Simulation summary

rhombohedral AlGa₃BSb₅ in R3m / PET-OMat-S (machine-learned potential) (remark: without LO-TO splitting) / top zone-centre optical mode 511 cm-1
monoclinic KCN in Cc, pressure: 1.5 GPa / DFT (PBEsol) / V/N 20.3 A^3/atom
monoclinic ordered InP₀.₆As₀.₄ in C2 / GFN1-xTB (tight binding) / modulus of rigidity (Hill average) 20.74 GPa / Young's modulus (Voigt–Reuss–Hill average) 55.90 GPa / Poisson's ratio from the Hill-averaged bulk and shear moduli 0.348 / Vickers hardness HV from an empirical formula 3.131 GPa / longitudinal sound speed in the polycrystalline material 4.215 km s⁻¹ / speed of sound (shear waves, polycrystal) 2.035 km s⁻¹
CaGa2 in R-3m / SCAN (remark: doubtful: it includes the strain energy of another functional's geometry) / heat of formation -0.24 eV/atom; vs experiment: CaGa2 (P63/mmc): formation enthalpy = -116 kJ/mol (give or take 0.05, at 298 K, by liquid-gallium solution calorimetry)
triclinic Cd₂Pb₄O₄BrCl₃ in P1, +0.75% (010) biaxial strain / r2SCAN+rVV10+SOC / conduction-band effective mass 0.51 m₀
Ni5Ag4 in I4/m / r2SCAN meta-GGA / magnetic moment 0.34 Bohr magnetons per atom
FeIrNiAl in Pmmm / DFT (PBEsol) / theoretical density 11.16 g/cm^3 / mean nearest-neighbor separation 2.556 Å / a-axis length 3.410 Å / b-axis lattice constant 3.808 Å / lattice parameter c 3.822 Å / mean distance between the iron site and the 14 closest atoms 2.720 Å
tetragonal BaRbCl₃ in P4/mbm / DFT-LDA / calculated min. direct gap 4.220 eV